{"formula": "Ba5Nb4O15", "sg": "No. 164", "case": "single point on the r2SCAN geometry", "experimental value": "smallest direct gap = 3.9 eV (powder, diffuse reflectance)", "xc": "r²SCANh", "calculated least direct gap [eV]": 4.02}
{"formula": "SmBiW2O9", "sg": "Pnma", "xc": "DFT (LDA)", "remark": "4f levels left out", "calculated least direct gap [eV]": 3.02}
{"formula": "CuHgO6Se2", "sg": "No. 14", "xc": "PBE+D3", "calculated least direct gap [eV]": 0.91}
{"formula": "chalcopyrite zinc germanium arsenide", "experimental value": "band gap = 1.16 eV (thermal gap, extrapolated to 0 K, conductivity)", "xc": "PBE+D3", "calculated least direct gap [eV]": 0.17}
{"formula": "Pb2O3", "sg": "P21/c", "case": "on the r2SCAN structure", "xc": "LC-ωPBE", "calculated least direct gap [eV]": 6.82}
{"formula": "sursassite Al3H3Mn2O14Si3", "xc": "HSEsol", "calculated least direct gap [eV]": 5.08}
{"formula": "InPS4", "sg": "No. 82", "experimental value": "band gap = 3.44 eV", "xc": "HSEsol", "calculated least direct gap [eV]": 3.63}
{"formula": "chalcopyrite copper gallium disulfide", "experimental value": "band gap = 2.4 eV (chalcopyrite, direct)", "xc": "HSE06+D3", "calculated least direct gap [eV]": 2.34}